Computed values

CaHgSn (P6₃mc)
functional: r2SCAN+rVV10
shear modulus: 32 GPa
Young's modulus: 80 GPa

CaO₅Te₂ (P2₁/c)
functional: r²SCAN
shear modulus: 19 GPa
Young's modulus: 47 GPa

C₂Hf₃In (P6₃/mmc)
functional: r²SCAN
shear modulus: 118 GPa
Young's modulus: 285 GPa

VAu5 (Cmmm)
functional: r²SCAN
shear modulus: 34 GPa
Young's modulus: 96 GPa

AsLa₃O (Pm3̄m)
functional: r2SCAN+rVV10
shear modulus: 31 GPa
Young's modulus: 84 GPa

Ca₃InO (Pm3̄m)
functional: r²SCAN
shear modulus: 30 GPa
Young's modulus: 76 GPa

Cs4MgCl6 (R-3c)
functional: r2SCAN+rVV10
shear modulus: 10 GPa
Young's modulus: 25 GPa

AlOsSc₂ (P4/mmm)
functional: r²SCAN
shear modulus: 72 GPa
Young's modulus: 179 GPa

BaN₂Th (P6₃/mmc)
functional: GGA-PBEsol
shear modulus: 49 GPa
Young's modulus: 129 GPa

Li4Zn3In (P-4m2)
functional: r²SCAN
shear modulus: 32 GPa
Young's modulus: 77 GPa

YTh3 (Pm-3m)
functional: r²SCAN
shear modulus: 33 GPa
Young's modulus: 82 GPa

AlNi₄Zr₅ (P4/m)
functional: r²SCAN
shear modulus: 45 GPa
Young's modulus: 122 GPa

Ba₃Mn₂O₈ (R3̄m)
functional: r2SCAN+U
shear modulus: 35 GPa
Young's modulus: 91 GPa

B2 ScIr (Pm-3m)
functional: r²SCAN
shear modulus: 79 GPa
Young's modulus: 206 GPa

Nd2Zr2O7 (Fd-3m)
functional: r²SCAN
shear modulus: 94 GPa
Young's modulus: 240 GPa
measured: shear modulus = 86 GPa (powder), Young's modulus = 219 GPa (powder)

PdP3 (Im-3)
functional: r²SCAN
shear modulus: 58 GPa
Young's modulus: 150 GPa